Simulation summary

formula	symmetry	system	theory	remark	result	experimental value
V4Rh4Ga2BiSb	I-4	-	PET-MAD-S 1.6 (machine-learned potential)	-	volume per atom 17.4 A^3/atom	-
BaPdZn2Si	I4mm	-	vdW-DF3-opt2	-	DOS near EF (about ±0.2 eV) 0.467 states/eV per atom	-
Be1 Cd3 N2 O1	P4/mmm	-	AM05	doubtful: it includes the strain energy of another functional's geometry	formation energy per atom -0.11 eV atom⁻¹	-
As1 B5 Bi2 P2	C2	-	DD-RSH-CAM+SOC	-	theoretical energy band gap 1.29 eV	-
YHBrI	P63mc	-	HSE06+D3	-	theoretical energy band gap 4.09 eV	-
Ag2 Cu2 Te4 Ti1	I-42m	ε_biax = -0.75% in the (001) plane	PET-MAD-S 1.6 (machine-learned potential)	-	volume per atom 26.5 A^3/atom	-
inverse spinel Zn2SnO4	Imma	-	PBE0	-	theoretical energy band gap 3.53 eV	-
silver dicyanamide	Pnma	-1% [001] uniaxial strain	r²SCAN	-	volume per atom 14.7 A^3/atom	unstrained AgC2N3 (Pnma): volume 14.53 Å³/atom (diffraction)
Mg4 S1 Te3	Amm2	-	PET-OMat-S (machine-learned potential)	-	G_VRH 12.90 GPa; VRH Young's modulus 34.69 GPa; νH 0.345; longitudinal acoustic velocity (polycrystalline average) 4.005 km/s; polycrystalline transverse sound velocity 1.949 km/s; Debye temperature from elastic constants 206.9 K	-
As1 In2 N1	P-4m2	-	PET-OMAD-S (machine-learned potential)	-	bulk modulus B0 84 GPa	-
Ta3Te4	P63/m	-	PET-MAD-S 1.6 (machine-learned potential)	without LO-TO splitting	highest optical phonon frequency at Γ 213 cm-1	-
BeZnTe2	Pmc21	-	LDA	-	theoretical direct band gap 1.780 eV	-